- europium diselenide (EuSe$_2$) (space group I4/mcm, tetragonal): r2SCANh computed lowest direct bandgap 1.07 eV
- orthorhombic lithium selenogallate, r2SCAN-optimized structure: LC-ωPBE computed lowest direct bandgap 7.83 eV [experimental value: band gap 3.3 eV (powder, diffuse reflectance)]
- Pb$_2$NbO$_2$(SeO$_3$)$_2$Cl (space group P2$_1$, monoclinic): revTPSS computed lowest direct bandgap 2.62 eV
- mercury dichloride (HgCl$_2$) (space group Pnma, orthorhombic): PBE (remark: it relaxed far from the starting structure) computed lowest direct bandgap 3.01 eV [experimental value: band gap 4.4 eV]
- chalcopyrite copper aluminum sulfide, r2SCAN-optimized structure: an optimally tuned hybrid with spin-orbit coupling computed lowest direct bandgap 3.53 eV [experimental value: band gap 3.5 eV (chalcopyrite)]
- rock-salt barium sulphide (space group Fm$\bar{3}$m, cubic): MS2 computed lowest direct bandgap 2.64 eV [experimental value: smallest direct gap 3.94 eV (NaCl structure, 2 K, at X)]
- wakefieldite (yttrium orthovanadate): r²SCAN computed lowest direct bandgap 3.34 eV [experimental value: band gap 3.8 eV]
- magnesium plumbide (Mg$_2$Pb) (space group Fm$\bar{3}$m, cubic): OFR2 computed lowest direct bandgap 0.52 eV
- h-YMO (space group P6$_3$cm, hexagonal), structure optimized with r2SCAN+U: B3LYP computed lowest direct bandgap 2.89 eV [experimental value: optical gap 1.35 eV (powder, absorption edge)]
- indium(III) fluoride (InF$_3$) (space group R$\bar{3}$c, rhombohedral): PBE0 computed lowest direct bandgap 7.08 eV [experimental value: band gap 8.2 eV]
- LiCa3OsO6 (space group R-3c): vdW-DF2 computed lowest direct bandgap 0.94 eV
- rhodium triantimonide (RhSb$_3$) (space group Im$\bar{3}$, cubic): HSE06 computed lowest direct bandgap 0.19 eV
- copper diphosphide (CuP$_2$) (space group P2$_1$/c, monoclinic): r2SCANh computed lowest direct bandgap 1.54 eV
- Li$_2$PbGeS$_4$ (space group I$\bar{4}$2m, tetragonal), r2SCAN-optimized structure: GLLB-SC computed lowest direct bandgap 4.00 eV
- β-Ga2O3 (space group C2/m): r2SCANh computed lowest direct bandgap 4.05 eV [experimental value: smallest direct gap 4.9 eV (β, ARPES)]
- enargite-type copper thiophosphate, r2SCAN-optimized structure: PBE0 computed lowest direct bandgap 3.04 eV
- B1 holmium mononitride: HSE06 (remark: 4f levels left out) computed lowest direct bandgap 1.35 eV [experimental value: HoN (Fm-3m): smallest direct gap 1.48 eV (film, optical spectroscopy)]
- Cu$_2$MgSiS$_4$ (space group Pmn2$_1$, orthorhombic): r2SCAN0 computed lowest direct bandgap 4.12 eV [experimental value: band gap 3.2 eV (orthorhombic)]
- sillenite Bi$_{12}$TiO$_{20}$: r²SCAN computed lowest direct bandgap 3.25 eV
- vacancy-ordered layered perovskite cesium bismuth bromide, structure relaxed with r2SCAN+rVV10: DD-RSH-CAM with spin-orbit coupling computed lowest direct bandgap 3.32 eV [experimental value: optical gap 2.66 eV (powder, diffuse reflectance)]
- indium(I) iodide (InI) (space group Cmcm, orthorhombic), structure relaxed with r2SCAN+rVV10: G0W0 from HSE06 computed lowest direct bandgap 2.11 eV
- 3R-copper(I) aluminate: r²SCAN computed lowest direct bandgap 2.86 eV
- IrAs3 (space group Im-3): LAK computed lowest direct bandgap 0.40 eV
- gallium(III) bromide (GaBr$_3$) (space group P2$_1$/c, monoclinic): PBE computed lowest direct bandgap 3.41 eV